At the r2SCAN level, the rubidium lead oxide Rb2PbO3 (space group No. 36) shows a V/N of 20.4 A^3/atom. When it is measured, the volume is 20.34 Å³/atom (diffraction).
At the PBE level, the lutetium zirconium chloride LuZrCl7 (space group No. 12) shows a V/N of 34.9 A^3/atom.
According to PBE, NaGd2F7 (space group C2) has a V/N of 13.7 A^3/atom.
According to r2SCAN+rVV10, SbAsS3 (space group No. 34) has a V/N of 24.9 A^3/atom.
According to r2SCAN+rVV10, CsNbSe3 (space group P63mc) has a V/N of 30.3 A^3/atom.
According to r2SCAN, the zinc molybdenum oxide ZnMoO4 (space group No. 216) has a V/N of 25.5 A^3/atom. Measurements on ZnMoO4 (P-1) find a volume of 14.27 Å³/atom (diffraction).
According to r2SCAN, the lithium indium selenide LiInSe2 (space group No. 112) has a V/N of 26.2 A^3/atom.
According to PBE, BaEuCd2 (space group Fm-3m) has a V/N of 34.6 A^3/atom.